Computed values

Q: What does r2SCAN+SOC give for a (100)-oriented surface of WGeSi [I4mm] (film thickness 6.5 Å)?
A: The workfunction is 4.95 eV.

Task: estimate the PET-OMat-S (machine-learned potential) result for a (110)-oriented surface of Ba2YTaO6 [Fm-3m] (film thickness 12.0 Å).
Answer: surface energy per unit area 1.20 J/m²

Q: What does r2SCAN+D3(BJ) give for InGa3Te2SeS [Cm]?
A: The crystal density is 5.106 g cm⁻³, the mean NN distance is 2.505 Å, the a-axis lattice constant is 16.88 Å, the lattice constant b is 3.936 Å, the lattice constant c is 6.822 Å and the ∠(a, c) of the conventional cell is 97.97 degrees.

Q: What does PBE give for the (111) surface of L12 Ni3Fe [Pm-3m] (6.1 Å film)?
A: The density of states N(E) averaged over approximately E_F ± 0.2 eV is 0.918 states/eV per atom, the spin polarization near the Fermi level is -71.42 % and the highest spin magnetic moment among all atomic sites is 3.017 μ_B.

Task: estimate the AM05 result for Pt2Ni2Cd3Sn3 [Pm] (remark: doubtful: it includes the strain energy of another functional's geometry).
Answer: heat of formation -0.25 eV atom⁻¹

Q: What does PBEsol give for CuPt-ordered In2PAs?
A: The average volume per atom is 26.8 Å^3/atom.

Q: What does PBEsol give for a (0001)-oriented surface of RuIr [P-3m1] (film thickness 8.6 Å)?
A: The mean NN distance is 2.615 Å, the film thickness measured between the outermost atomic centers is 6.312 Å and the closest atom–atom distance is 2.594 Å.

Q: What does MACE-MPA-0 (machine-learned potential) give for As_i⁰ in Sb2AsS2 [C2/m] (30-atom supercell, referenced to the pure elements)?
A: The ΔE_f is 1.85 eV.

Task: estimate the LDA result for S_N (next to 3 Ge and 1 Zn) in ZnGeN2 [R3m] (on 1 of 14 sublattice sites).
Answer: a-axis lattice constant 3.234 Å, lattice constant c 15.72 Å, average bond length at the dopant site (4 nearest neighbors) 2.308 Å and volume change per atom 5.693 %

Task: estimate the PBEsol result for ZnSiN2 [R3m] (remark: doubtful).
Answer: relative permittivity ε_r (electronic contribution, averaged over directions) 6.144

Q: What does PET-MAD-S 1.6 (machine-learned potential) give for In3PAsSb [Cm]?
A: The bulk modulus is 54 GPa.

Task: estimate the PBEsol result for a (11-20)-oriented surface of ScAlO3 [R3c] (film thickness 10.1 Å).
Answer: surface energy per unit area 1.62 J/m²

Q: What does PET-MAD-S 1.6 (machine-learned potential) give for PdPt3Ge2Si2 [Pm]?
A: The heat of formation is -0.56 eV atom⁻¹.

Q: What does PBEsol give for the (001) surface of rock-salt MgSe [Fm-3m] (16.3 Å film)?
A: The surface energy per unit area is 0.41 J/m².

Task: estimate the HSE06@PBE result for CdHgZnS3 [P3m1].
Answer: calculated min. direct gap 1.509 eV

Task: estimate the LDA result for Li_i⁰ in YScAlN3 [P3m1] (cell size N_atoms = 24).
Answer: calculated largest spacing between adjacent energy levels near the Fermi level 0.229 eV and calculated occupied-unoccupied gap 0.000 eV

Q: What does LDA give for a (0001)-oriented surface of beta-Si3N4 (film thickness 7.2 Å)?
A: The mean NN distance is 1.673 Å, the film thickness measured between the outermost atomic centers is 6.354 Å and the closest atom–atom distance is 1.602 Å.

Q: What does PBEsol give for Pb_Pt in L12-ordered Fe3Pt (25% Pb-doped)?
A: The a-axis lattice constant is 3.714 Å and the average bond length at the dopant site (12 nearest neighbors) is 2.673 Å.

Task: estimate the MACE-MPA-0 (machine-learned potential) result for a (100)-oriented surface of NbV [Cmmm] (film thickness 6.4 Å).
Answer: surface energy per unit area 2.22 J/m²

Q: What does HSEsol give for Zr2TiSnO8 [I-4m2]?
A: The calculated energy band gap is 4.87 eV.

Task: estimate the r²SCAN result for In4Al2P3Sb3 [P3m1].
Answer: a-axis lattice constant 4.315 Å and lattice constant c 21.19 Å

Task: estimate the LDA result for WMoGeSi3 [Amm2].
Answer: density of states N(E) averaged over approximately E_F ± 0.2 eV 0.103 states/eV per atom

Task: estimate the PBEsol result for a (11-20)-oriented surface of Fe2TeSe [R-3m] (film thickness 7.3 Å) (remark: doubtful).
Answer: mean NN distance 2.353 Å, film thickness measured between the outermost atomic centers 6.210 Å and closest atom–atom distance 2.256 Å

Q: What does PBEsol give for Al2CO [P-6m2]?
A: The calculated min. direct gap is 1.752 eV.

Q: What does PBE give for LaRu3Si2 [P6/mmm] (remark: doubtful: the average over energy may be far from the value at the Fermi level itself, and can even change the other way)?
A: The density of states N(E) averaged over approximately E_F ± 0.4 eV is 0.857 states/eV per atom.

Task: estimate the PBEsol result for a (001) slab of Cu3Al2 (t_film ≈ 10 Å, surface ∥ parent {103}_tet, In replacing the outermost Al).
Answer: mean NN distance 2.488 Å, separation of the outermost nuclei along the surface normal 9.511 Å and distance from a substituent to the closest unsubstituted atom of the slab 2.555 Å

Q: What does HSE06 give for In substituting for Si in 3C-SiC [F-43m] (1 in 27) (remark: doubtful)?
A: The net μ_spin per cell is 1 μ_B.

Task: estimate the PBE+D3(BJ) result for a 2D form of WSTe [Cm] (2-layer-thick film) (remark: doubtful).
Answer: conduction band minimum below the vacuum level 3.26 eV

Q: What does PBE give for InGaN2 [P3m1]?
A: The calculated largest spacing between adjacent energy levels near the Fermi level is 0.270 eV and the calculated occupied-unoccupied gap is 0.270 eV.
In experiments on In0.5Ga0.5N (alloy, wurtzite, P63mc), the band gap is 1.75 eV (film, 295 K, optical absorption).

Task: estimate the SevenNet-0 (machine-learned potential) result for Mg6Zn3CdO10 [Pm].
Answer: bulk modulus 152 GPa

Q: What does PBEsol give for HfZrCN [Pmn2_1]?
A: The density of states N(E) averaged over approximately E_F ± 0.2 eV is 0.354 states/eV per atom.

Task: estimate the r2SCAN+D3(BJ)+SOC result for the (110) surface of zinc-blende GaAs [F-43m] (8.1 Å film).
Answer: calculated energy band gap 1.33 eV
Experiment gives bulk GaAs (zincblende, F-43m) a band gap of 1.43 eV.